Q: What does MACE-MPA-0 (machine-learned potential) give for Mg4SnO5 (space group No. 166) (remark: without LO-TO splitting)?
A: The highest Γ-point phonon frequency is 578 1/cm.

Task: estimate the PET-OMAD-S (machine-learned potential) result for Ta2O5 (space group No. 65) (-0.8% equibiaxial strain in (001)) (remark: without LO-TO splitting).
Answer: highest Γ-point phonon frequency 863 1/cm

Task: estimate the r2SCAN+rVV10 result for Sr2HfPbO6 (space group Fm-3m) (remark: without LO-TO splitting).
Answer: highest Γ-point phonon frequency 830 1/cm

Task: estimate the DFT (PBE) result for KNbH3 (space group No. 221) (-1% equibiaxial strain in (111)) (remark: without LO-TO splitting).
Answer: highest Γ-point phonon frequency 1344 1/cm

Task: estimate the DFT (PBE) result for Mg4PdO6 (space group R-3c) (remark: without LO-TO splitting).
Answer: highest Γ-point phonon frequency 680 1/cm

Task: estimate the RPBE result for alpha-GeTe (remark: without LO-TO splitting).
Answer: highest Γ-point phonon frequency 151 1/cm
Experiment gives it a highest zone-centre phonon of 122 cm⁻¹ (rhombohedral, A1 mode, Raman).

Q: What does PET-OMat-S (machine-learned potential) give for ordered Hf0.25Zr0.75N (space group No. 166) (remark: without LO-TO splitting)?
A: The highest Γ-point phonon frequency is 511 1/cm.

Q: What does rev-vdW-DF2 give for SnZnSSe (space group No. 187) (remark: without LO-TO splitting)?
A: The highest Γ-point phonon frequency is 358 1/cm.

Task: estimate the DFT (PBEsol) result for CuAu-ordered In0.5Ga0.5Sb (-1.2% uniaxial strain parallel to [100]) (remark: without LO-TO splitting).
Answer: highest Γ-point phonon frequency 205 1/cm

Q: What does DFT (PBE) give for Ga2CS (space group No. 160) (-2% uniaxial strain parallel to [0001]) (remark: without LO-TO splitting)?
A: The highest Γ-point phonon frequency is 613 1/cm.

Q: What does SevenNet-l3i5 (machine-learned potential) give for InGa4Sb5 (space group Imm2) (remark: without LO-TO splitting)?
A: The highest Γ-point phonon frequency is 184 1/cm.

Q: What does DFT-LDA give for TiSiO4 (space group No. 187) (+3% uniaxial strain parallel to [1-100]) (remark: without LO-TO splitting)?
A: The highest Γ-point phonon frequency is 1202 1/cm.

Task: estimate the LAK result for B1 InN (remark: without LO-TO splitting).
Answer: highest Γ-point phonon frequency 254 1/cm
In experiments on InN (F-43m), the highest zone-centre phonon is 457 cm⁻¹ (film, Raman scattering).

Q: What does DFT (PBE) give for TiSiC2 (space group No. 186) (remark: without LO-TO splitting)?
A: The highest Γ-point phonon frequency is 780 1/cm.

Task: estimate the PET-OMAD-S+D3(BJ) (machine-learned potential) result for InGa2Sb3 (space group No. 119) (+1.2% equibiaxial strain in (100)) (remark: without LO-TO splitting).
Answer: highest Γ-point phonon frequency 213 1/cm

Q: What does DFT (PBE) give for cubic perovskite LaAlO3 (+2% equibiaxial strain in (001)) (remark: without LO-TO splitting)?
A: The highest Γ-point phonon frequency is 689 1/cm.